Simulation summary

monoclinic ordered CaSi$_{0.25}$Ge$_{0.75}$ (Cm, no. 8) by r²SCAN => E$_{f}$ -0.72 eV atom⁻¹
hexagonal HfSb (hafnium antimonide) (P6$_{3}$/mmc, no. 194) by OFR2 => E$_{f}$ -0.51 eV atom⁻¹
PtCu6Al (P-6m2) by r²SCAN => E$_{f}$ -0.16 eV atom⁻¹
trigonal intermetallic Li$_{7}$Pt$_{2}$ (P$\bar{3}$1m, no. 162) by r²SCAN => E$_{f}$ -0.28 eV atom⁻¹
tetragonal intermetallic Au$_{2}$Ag$_{3}$ (I4/mmm, no. 139) by MS-PBEl => E$_{f}$ -0.06 eV atom⁻¹
TaMo2 (P63/mmc) by HSE06 => E$_{f}$ 0.05 eV atom⁻¹
tetragonal intermetallic PtPdAgGa (P4mm, no. 99) by r²SCAN+SOC => E$_{f}$ -0.42 eV atom⁻¹
rhombohedral HfNF (R$\bar{3}$m, no. 166) by r²SCAN => E$_{f}$ -2.80 eV atom⁻¹
tetragonal intermetallic Y$_{12}$InSn$_{3}$ (P4/mmm, no. 123) by r²SCAN => E$_{f}$ -0.42 eV atom⁻¹
ZrRhAl5 (P4/mmm) by HSE06 => E$_{f}$ -0.76 eV atom⁻¹
orthorhombic La$_{4}$BiAs$_{2}$Te (Imma, no. 74) by r²SCAN => E$_{f}$ -1.73 eV atom⁻¹
orthorhombic intermetallic Hf$_{3}$Cr$_{2}$In$_{3}$ (Immm, no. 71), ferromagnetic order by HSE06 (remark: doubtful: it includes the strain energy of another functional's geometry) => E$_{f}$ 0.07 eV atom⁻¹
trigonal W$_{5}$S$_{6}$ (tungsten sulfide) (P$\bar{3}$1c, no. 163) by PBEsol => E$_{f}$ -0.32 eV atom⁻¹
rhombohedral Ba$_{2}$SrCu$_{3}$As$_{3}$ (barium strontium copper arsenide) (R32, no. 155), R32 atomic arrangement with 58% mixed pairs by r²SCAN => E$_{f}$ -0.90 eV atom⁻¹
orthorhombic intermetallic Ti$_{5}$Pt (Cmmm, no. 65) by PBEsol => E$_{f}$ -0.36 eV atom⁻¹
CoNi2Pd (P4/mmm) by MACE-MPA-0 (machine-learned potential) => E$_{f}$ 0.02 eV atom⁻¹
monoclinic WCr$_{3}$P$_{6}$Sb$_{2}$ (Cm, no. 8) by OFR2 (remark: doubtful: it includes the strain energy of another functional's geometry) => E$_{f}$ -0.17 eV atom⁻¹
tetragonal La$_{2}$NAs (P4/mmm, no. 123) by PBEsol => E$_{f}$ -1.10 eV atom⁻¹
monoclinic iron(II,III) sulfide (C2/m, no. 12) by PET-OMat-S (machine-learned potential) => E$_{f}$ -0.41 eV atom⁻¹
orthorhombic intermetallic FeCo$_{2}$PtNi$_{4}$ (Pmmm, no. 47) by PET-OMat-S (machine-learned potential) => E$_{f}$ -0.06 eV atom⁻¹
monoclinic intermetallic Fe$_{3}$Au$_{5}$ (P2/m, no. 10) by HSE06 (remark: not the ground state; doubtful: it includes the strain energy of another functional's geometry) => E$_{f}$ 0.03 eV atom⁻¹
orthorhombic potassium uranate (Cmmm, no. 65) by MACE-MPA-0 (machine-learned potential) => E$_{f}$ -2.75 eV atom⁻¹ [measured: K2UO4 (I4/mmm): formation enthalpy = -1921 kJ/mol, or -2.845 eV/atom (298.15 K, National Bureau of Standards evaluation of thermochemical measurements)]
tetragonal ordered TiNi$_{2}$Al$_{0.5}$Ga$_{0.5}$ (P4/mmm, no. 123) by LDA (remark: doubtful: it relaxed to a cell whose proportions differ from the given one's by over 8%) => E$_{f}$ -0.49 eV atom⁻¹
monoclinic PbMg$_{2}$SeTe$_{2}$ (Cm, no. 8) by r²SCAN => E$_{f}$ -0.90 eV atom⁻¹